Simulation summary

Task: estimate the MACE-MPA-0 (machine-learned potential) result for MoWPt4Pd4 intermetallic (space group P2/m) (1 + 1 superlattice).
Answer: Hill-averaged shear modulus GH 98.78 GPa, aggregate Young's modulus Y (VRH) 262.1 GPa, Poisson's ratio (Voigt–Reuss–Hill average) 0.327, longitudinal wave velocity of the polycrystalline aggregate 4.884 km s⁻¹, transverse wave speed cT in a polycrystalline solid 2.478 km s⁻¹ and Debye temperature derived from elastic moduli 332.8 K

Task: estimate the SevenNet-l3i5 (machine-learned potential) result for Sr2RuNbO6 (space group Fm-3m).
Answer: Hill-averaged shear modulus GH 64.39 GPa, aggregate Young's modulus Y (VRH) 171.7 GPa, elastic tensor component C11 303.2 GPa, elastic tensor component C12 105.3 GPa, elastic tensor component C44 47.97 GPa and Poisson's ratio (Voigt–Reuss–Hill average) 0.333

Q: What does PET-OMat-S (machine-learned potential) give for HfTiIr (space group Imma)?
A: The Hill-averaged shear modulus GH is 75.55 GPa, the aggregate Young's modulus Y (VRH) is 198.0 GPa, the highest Γ-point phonon frequency of the simulation cell is 371.8 cm-1, the Poisson's ratio (Voigt–Reuss–Hill average) is 0.310, the longitudinal wave velocity of the polycrystalline aggregate is 4.541 km s⁻¹ and the transverse wave speed cT in a polycrystalline solid is 2.382 km s⁻¹.

Q: What does MACE-MPA-0 (machine-learned potential) give for Ti6ZnSn intermetallic (space group P4/mmm) (1 + 1 superlattice)?
A: The Hill-averaged shear modulus GH is 36.87 GPa, the aggregate Young's modulus Y (VRH) is 98.84 GPa and the Poisson's ratio (Voigt–Reuss–Hill average) is 0.340.

Q: What does MACE-MPA-0 (machine-learned potential) give for Li2RbTlTeSe (space group P4mm) (1 + 1 superlattice)?
A: The Hill-averaged shear modulus GH is 5.11 GPa, the aggregate Young's modulus Y (VRH) is 13.70 GPa, the elastic tensor component C11 is 33.33 GPa, the elastic tensor component C12 is -2.00 GPa, the elastic tensor component C13 is 11.33 GPa and the elastic tensor component C33 is 20.29 GPa.

Q: What does SevenNet-l3i5 (machine-learned potential) give for HfTiFe8Zn2 intermetallic (space group P-4m2) (1 + 1 superlattice)?
A: The Hill-averaged shear modulus GH is 72.77 GPa, the aggregate Young's modulus Y (VRH) is 193.5 GPa, the Poisson's ratio (Voigt–Reuss–Hill average) is 0.330, the longitudinal wave velocity of the polycrystalline aggregate is 5.696 km s⁻¹, the transverse wave speed cT in a polycrystalline solid is 2.871 km s⁻¹ and the Debye temperature derived from elastic moduli is 411.9 K.

Experiment gives PbSe (Fm-3m) a shear modulus of 25.3 GPa (300 K, ultrasonic pulse-echo), a Young's modulus of 64.8 GPa, a C11 of 123.7 GPa (rock salt, 298 K), a C12 of 19.3 GPa (300 K), a C44 of 15.53 GPa (cubic, single crystal, 298 K) and a Poisson's ratio of 0.28.
Task: estimate the WC result for B1 lead selenide.
Answer: Hill-averaged shear modulus GH 30.51 GPa, aggregate Young's modulus Y (VRH) 77.59 GPa, elastic tensor component C11 143.0 GPa, elastic tensor component C12 13.32 GPa, elastic tensor component C44 17.42 GPa and Poisson's ratio (Voigt–Reuss–Hill average) 0.271

Task: estimate the SevenNet-l3i5 (machine-learned potential) result for WPt2Co intermetallic (space group Cmcm).
Answer: Hill-averaged shear modulus GH 50.28 GPa, aggregate Young's modulus Y (VRH) 141.3 GPa, highest Γ-point phonon frequency of the simulation cell 196.4 cm-1, Poisson's ratio (Voigt–Reuss–Hill average) 0.405, longitudinal wave velocity of the polycrystalline aggregate 4.150 km s⁻¹ and transverse wave speed cT in a polycrystalline solid 1.658 km s⁻¹

Q: What does MACE-MPA-0 (machine-learned potential) give for Pt4CuAl3 (space group Pmmm)?
A: The Hill-averaged shear modulus GH is 67.88 GPa, the aggregate Young's modulus Y (VRH) is 183.6 GPa, the highest Γ-point phonon frequency of the simulation cell is 289.4 cm-1, the Poisson's ratio (Voigt–Reuss–Hill average) is 0.352, the longitudinal wave velocity of the polycrystalline aggregate is 4.707 km s⁻¹ and the transverse wave speed cT in a polycrystalline solid is 2.248 km s⁻¹.

Q: What does SOGGA give for BaAgSb (barium silver antimonide) (space group P63/mmc)?
A: The Hill-averaged shear modulus GH is 29.77 GPa, the aggregate Young's modulus Y (VRH) is 73.66 GPa, the elastic tensor component C11 is 109.3 GPa, the elastic tensor component C12 is 37.91 GPa, the elastic tensor component C13 is 26.45 GPa and the elastic tensor component C33 is 52.41 GPa.

Q: What does SevenNet-l3i5 (machine-learned potential) give for Ti2Ta2GeSi (space group P4mm)?
A: The Hill-averaged shear modulus GH is 64.30 GPa, the aggregate Young's modulus Y (VRH) is 173.1 GPa, the elastic tensor component C11 is 220.9 GPa, the elastic tensor component C12 is 185.8 GPa, the elastic tensor component C13 is 142.2 GPa and the elastic tensor component C33 is 310.1 GPa.

Task: estimate the SevenNet-l3i5 (machine-learned potential) result for HfTiIr2 (space group Pmmm) (3 + 3 superlattice).
Answer: Hill-averaged shear modulus GH 45.22 GPa, aggregate Young's modulus Y (VRH) 126.6 GPa, Poisson's ratio (Voigt–Reuss–Hill average) 0.400, longitudinal wave velocity of the polycrystalline aggregate 4.197 km s⁻¹, transverse wave speed cT in a polycrystalline solid 1.714 km s⁻¹ and Debye temperature derived from elastic moduli 227.0 K

Task: estimate the PET-OMat-S (machine-learned potential) result for CoCuPtAl2 intermetallic (space group Pmm2) (1 + 1 superlattice).
Answer: Hill-averaged shear modulus GH 62.99 GPa, aggregate Young's modulus Y (VRH) 165.5 GPa, Poisson's ratio (Voigt–Reuss–Hill average) 0.314, longitudinal wave velocity of the polycrystalline aggregate 5.018 km s⁻¹, transverse wave speed cT in a polycrystalline solid 2.614 km s⁻¹ and Debye temperature derived from elastic moduli 366.8 K

Q: What does DFT-r2SCAN give for zinc-blende scandium nitride (space group F-43m)?
A: The Hill-averaged shear modulus GH is 47.39 GPa, the aggregate Young's modulus Y (VRH) is 128.5 GPa, the elastic tensor component C11 is 180.5 GPa, the elastic tensor component C12 is 132.4 GPa, the elastic tensor component C44 is 74.37 GPa and the Poisson's ratio (Voigt–Reuss–Hill average) is 0.356.

Task: estimate the PET-OMAD-S (machine-learned potential) result for ZrPdGa (space group P63/mmc).
Answer: Hill-averaged shear modulus GH 48.12 GPa, aggregate Young's modulus Y (VRH) 128.5 GPa, elastic tensor component C11 239.1 GPa, elastic tensor component C12 102.6 GPa, elastic tensor component C13 96.54 GPa and elastic tensor component C33 142.2 GPa

Q: What does PET-OMat-S (machine-learned potential) give for MnRb2Br2Cl2 (space group Cmm2) (2 + 2 superlattice) (remark: not the ground state)?
A: The Hill-averaged shear modulus GH is 7.48 GPa, the aggregate Young's modulus Y (VRH) is 19.49 GPa, the Poisson's ratio (Voigt–Reuss–Hill average) is 0.303, the longitudinal wave velocity of the polycrystalline aggregate is 2.851 km s⁻¹, the transverse wave speed cT in a polycrystalline solid is 1.516 km s⁻¹ and the Debye temperature derived from elastic moduli is 156.8 K.

Task: estimate the PET-MAD-S 1.6 (machine-learned potential) result for Mg4Ta2Pd3Pt3 intermetallic (space group P4/mmm) (1 + 1 superlattice).
Answer: Hill-averaged shear modulus GH 53.33 GPa, aggregate Young's modulus Y (VRH) 139.9 GPa, elastic tensor component C11 186.9 GPa, elastic tensor component C12 79.65 GPa, elastic tensor component C13 106.0 GPa and elastic tensor component C33 154.5 GPa

Task: estimate the SevenNet-0 (machine-learned potential) result for TaTiIr10 intermetallic (space group Pmmm) (1 + 1 superlattice).
Answer: Hill-averaged shear modulus GH 61.92 GPa, aggregate Young's modulus Y (VRH) 174.2 GPa, Poisson's ratio (Voigt–Reuss–Hill average) 0.407, longitudinal wave velocity of the polycrystalline aggregate 4.437 km s⁻¹, transverse wave speed cT in a polycrystalline solid 1.756 km s⁻¹ and Debye temperature derived from elastic moduli 241.1 K

Q: What does PET-OMat-S (machine-learned potential) give for Hf2NiCu3Ga2 (space group P3m1)?
A: The Hill-averaged shear modulus GH is 59.27 GPa, the aggregate Young's modulus Y (VRH) is 155.2 GPa, the elastic tensor component C11 is 213.1 GPa, the elastic tensor component C12 is 106.9 GPa, the elastic tensor component C13 is 91.22 GPa and the elastic tensor component C33 is 218.8 GPa.

Task: estimate the PET-OMAD-S (machine-learned potential) result for Zr2Cu2SiGeP2 (space group P21/m) (2 + 2 superlattice).
Answer: Hill-averaged shear modulus GH 83.92 GPa, aggregate Young's modulus Y (VRH) 208.4 GPa, Poisson's ratio (Voigt–Reuss–Hill average) 0.241, longitudinal wave velocity of the polycrystalline aggregate 6.146 km s⁻¹, transverse wave speed cT in a polycrystalline solid 3.588 km s⁻¹ and Debye temperature derived from elastic moduli 480.0 K

Q: What does MACE-MPA-0 (machine-learned potential) give for Co2Cu3Pd3 (space group Pmmm) (1 + 1 superlattice)?
A: The Hill-averaged shear modulus GH is 57.90 GPa, the aggregate Young's modulus Y (VRH) is 153.9 GPa, the Poisson's ratio (Voigt–Reuss–Hill average) is 0.329, the longitudinal wave velocity of the polycrystalline aggregate is 4.806 km s⁻¹, the transverse wave speed cT in a polycrystalline solid is 2.426 km s⁻¹ and the Debye temperature derived from elastic moduli is 342.2 K.

Q: What does MACE-MPA-0 (machine-learned potential) give for Bi2Sn4RbCs3Sb2 (space group Cm) (1 + 1 superlattice)?
A: The Hill-averaged shear modulus GH is 8.70 GPa, the aggregate Young's modulus Y (VRH) is 22.30 GPa, the highest Γ-point phonon frequency of the simulation cell is 137.9 cm-1, the Poisson's ratio (Voigt–Reuss–Hill average) is 0.282, the longitudinal wave velocity of the polycrystalline aggregate is 2.315 km s⁻¹ and the transverse wave speed cT in a polycrystalline solid is 1.276 km s⁻¹.

Q: What does PET-OMat-S (machine-learned potential) give for AgInSe2 (silver indium selenide) (space group R-3m)?
A: The Hill-averaged shear modulus GH is 16.80 GPa, the aggregate Young's modulus Y (VRH) is 46.13 GPa, the elastic tensor component C11 is 97.31 GPa, the elastic tensor component C12 is 43.94 GPa, the elastic tensor component C13 is 44.43 GPa and the elastic tensor component C33 is 84.07 GPa.

Task: estimate the DFT (LDA) result for MgAsP (space group I212121) (1 + 1 superlattice).
Answer: Hill-averaged shear modulus GH 19.34 GPa, aggregate Young's modulus Y (VRH) 50.30 GPa, highest Γ-point phonon frequency of the simulation cell 387.4 cm-1, Poisson's ratio (Voigt–Reuss–Hill average) 0.300, longitudinal wave velocity of the polycrystalline aggregate 4.540 km s⁻¹ and transverse wave speed cT in a polycrystalline solid 2.425 km s⁻¹

Q: What does MACE-MPA-0 (machine-learned potential) give for Ti6SnPb intermetallic (space group P-3) (3 + 3 superlattice)?
A: The Hill-averaged shear modulus GH is 38.82 GPa, the aggregate Young's modulus Y (VRH) is 104.1 GPa, the Poisson's ratio (Voigt–Reuss–Hill average) is 0.341, the longitudinal wave velocity of the polycrystalline aggregate is 4.798 km s⁻¹, the transverse wave speed cT in a polycrystalline solid is 2.357 km s⁻¹ and the Debye temperature derived from elastic moduli is 299.5 K.

Task: estimate the PET-OMat-S (machine-learned potential) result for MoIr2Ga intermetallic (space group P4/mmm).
Answer: Hill-averaged shear modulus GH 121.4 GPa, aggregate Young's modulus Y (VRH) 313.8 GPa, elastic tensor component C11 475.7 GPa, elastic tensor component C12 128.9 GPa, elastic tensor component C13 177.3 GPa and elastic tensor component C33 358.9 GPa

Q: What does SevenNet-0 (machine-learned potential) give for Er2BiSe (erbium bismuth selenide) (space group R-3m)?
A: The Hill-averaged shear modulus GH is 23.37 GPa, the aggregate Young's modulus Y (VRH) is 63.60 GPa, the elastic tensor component C11 is 108.5 GPa, the elastic tensor component C12 is 58.82 GPa, the elastic tensor component C13 is 65.16 GPa and the elastic tensor component C33 is 91.71 GPa.

Task: estimate the PET-OMat-S (machine-learned potential) result for Ca2ZnCdP2 (space group P2/m) (2 + 2 superlattice).
Answer: Hill-averaged shear modulus GH 25.40 GPa, aggregate Young's modulus Y (VRH) 65.48 GPa, Poisson's ratio (Voigt–Reuss–Hill average) 0.289, longitudinal wave velocity of the polycrystalline aggregate 4.736 km s⁻¹, transverse wave speed cT in a polycrystalline solid 2.579 km s⁻¹ and Debye temperature derived from elastic moduli 300.4 K

Task: estimate the MACE-MPA-0 (machine-learned potential) result for TaNbNi3 (space group P21/m) (2 + 2 superlattice).
Answer: Hill-averaged shear modulus GH 70.73 GPa, aggregate Young's modulus Y (VRH) 186.5 GPa, Poisson's ratio (Voigt–Reuss–Hill average) 0.319, longitudinal wave velocity of the polycrystalline aggregate 4.966 km s⁻¹, transverse wave speed cT in a polycrystalline solid 2.562 km s⁻¹ and Debye temperature derived from elastic moduli 355.5 K

Q: What does PET-OMat-S (machine-learned potential) give for Ir2GaGe (iridium gallium germanide) (space group P21/c) (2 + 2 superlattice)?
A: The Hill-averaged shear modulus GH is 62.19 GPa, the aggregate Young's modulus Y (VRH) is 166.5 GPa, the Poisson's ratio (Voigt–Reuss–Hill average) is 0.339, the longitudinal wave velocity of the polycrystalline aggregate is 4.254 km s⁻¹, the transverse wave speed cT in a polycrystalline solid is 2.100 km s⁻¹ and the Debye temperature derived from elastic moduli is 281.5 K.

Task: estimate the SevenNet-0 (machine-learned potential) result for CdZnCu2Ni2Y2 (space group Pc) (2 + 2 superlattice).
Answer: Hill-averaged shear modulus GH 22.57 GPa, aggregate Young's modulus Y (VRH) 61.59 GPa, Poisson's ratio (Voigt–Reuss–Hill average) 0.364, longitudinal wave velocity of the polycrystalline aggregate 3.899 km s⁻¹, transverse wave speed cT in a polycrystalline solid 1.803 km s⁻¹ and Debye temperature derived from elastic moduli 231.0 K

Q: What does SevenNet-l3i5 (machine-learned potential) give for CdSc2O (space group R-3m) (remark: doubtful: it relaxed to a cell whose proportions differ from the given one's by over 8%)?
A: The Hill-averaged shear modulus GH is 51.61 GPa, the aggregate Young's modulus Y (VRH) is 138.8 GPa, the elastic tensor component C11 is 218.0 GPa, the elastic tensor component C12 is 97.77 GPa, the elastic tensor component C13 is 115.6 GPa and the elastic tensor component C33 is 254.0 GPa.